DFT results

compound	space group	case	expt.	theory	remark	result
8H-silicon carbide	-	biaxially strained by +3% in the (0001) plane	unstrained SiC (8-layer polytype, P63mc): volume = 10.34 Å³/atom (diffraction)	BLYP	-	atomic volume 11 A^3/atom
ordered Ba0.5Sr0.5Hf0.5Ti0.5O3	No. 216	biaxially strained by -1.6% in the (001) plane	-	GGA-PBEsol	doubtful	elastic strain energy 8.877 meV atom⁻¹
SiHfCN	No. 123	-	-	GGA-PBE	-	atomic volume 11 A^3/atom
tungsten molybdenum oxide (W2MoO9)	No. 65	biaxially strained by -1% in the (001) plane	-	GGA-PBE	doubtful: the gap is so narrow that the bands may be inverted	electron band mass 0.23 m₀
ordered Ga0.5Al0.5P0.5Sb0.5	No. 160	biaxially strained by -1% in the (0001) plane	-	MACE-MPA-0 (machine-learned potential)	-	elastic strain energy 1.995 meV atom⁻¹; ⟨σ∥⟩ (tension positive) -1.291 GPa
Hf3NiSi4	Pm	-	-	PET-OMat-S (machine-learned potential)	-	compression modulus 117 GPa
GaAs	P63/mmc	on the lattice of AlAs	-	r²SCAN	-	DOS near EF (about ±0.2 eV) 0.357 states/eV per atom; mean Fermi velocity ⟨vF⟩ 8.117 10⁵ m/s
ordered InP0.5As0.25Sb0.25	No. 160	biaxially strained by +0.8% in the (0001) plane	-	GGA-PBE	-	atomic volume 30 A^3/atom
ScBiO4	I-4	-	-	SevenNet-l3i5+D3(BJ) (machine-learned potential)	-	heat of formation -1.6 eV per atom
selenium	No. 51	biaxially strained by -3% in the (001) plane	unstrained Se (P21/c): volume = 30.28 Å³/atom (diffraction)	r²SCAN+D3(BJ)	-	atomic volume 23 A^3/atom
zinc metatitanate	No. 221	under 8 GPa	-	rigid-ion Morse (force field)	-	atomic volume 11 A^3/atom
ordered In0.8Ga0.2P0.8As0.2	No. 8	biaxially strained by +1% in the (001) plane	-	GGA-PBE	-	electron band mass 0.04 m₀
magnesium cobalt nickel carbide (MgCoNi2C)	No. 123	[100], [001] shear strain component = +4.5%	-	GGA-PBEsol	-	Fermi-level density of states 0.728 states/eV per atom; elastic strain energy 5.662 meV atom⁻¹; shearing stress 3.659 GPa
nickel gallium silicide (Ni6GaSi2)	No. 189	-	-	GGA-PBEsol	-	heat of formation -0.5 eV per atom
ordered Ta0.25Nb0.75As0.5P0.5	No. 8	biaxially strained by +1.5% in the (010) plane	-	GGA-PBEsol	-	elastic strain energy 5.872 meV atom⁻¹; ⟨σ∥⟩ (tension positive) 4.032 GPa
intermetallic RePdAgIn	No. 216	in the MnPdAgIn lattice	-	r²SCAN	-	Fermi-level density of states 0.337 states/eV per atom; mean Fermi velocity ⟨vF⟩ 6.698 10⁵ m/s; spin polarization ratio near the Fermi energy 27.56 %; largest atomic spin magnetic moment 2.084 μB
orthorhombic-I HfO2	Pbca	+0.8% biaxial strain in the (100) plane	-	GGA-PBEsol	-	longest O bond length in the first coordination shell 2.213 Å; strain along the (100) plane normal -0.714 %
InAlP2	P3m1	-	-	MS2	-	hole effective mass (harmonic mean over directions) 0.336 m₀
cubic lead titanate	No. 221	initial space group: Pm-3m	-	HSE	-	calculated energy gap 2.7 eV
tantalum niobium vanadium nitride (TaNb2V2N5)	No. 160	-	-	PET-OMAD-S (machine-learned potential)	-	G_VRH 119.3 GPa; polycrystalline Young's modulus (Hill) 315.8 GPa; second-order elastic constant C11 447.7 GPa; second-order elastic constant C12 172.5 GPa; second-order elastic constant C13 258.0 GPa; second-order elastic constant C33 410.5 GPa
Hf2Si3C5	R3m	-	-	GGA-PBE	-	ρ_calc 6.551 g cm⁻³; mean NN distance 1.950 Å; unit-cell edge length a 3.279 Å; lattice parameter c 40.93 Å; average nearest-neighbor distance at the 4-coordinate Hf site 2.126 Å
intermetallic AlW3	No. 10	-	-	r²SCAN+rVV10	-	DOS near EF (about ±0.2 eV) 0.586 states/eV per atom; mean Fermi velocity ⟨vF⟩ 4.237 10⁵ m/s
Ge4ScBi3Te10	No. 6	-	-	LAK	doubtful: it includes the strain energy of another functional's geometry	heat of formation -0.2 eV per atom
magnesium manganese telluride (MgMnTe2)	No. 115	-	-	LDA	-	atomic volume 31 A^3/atom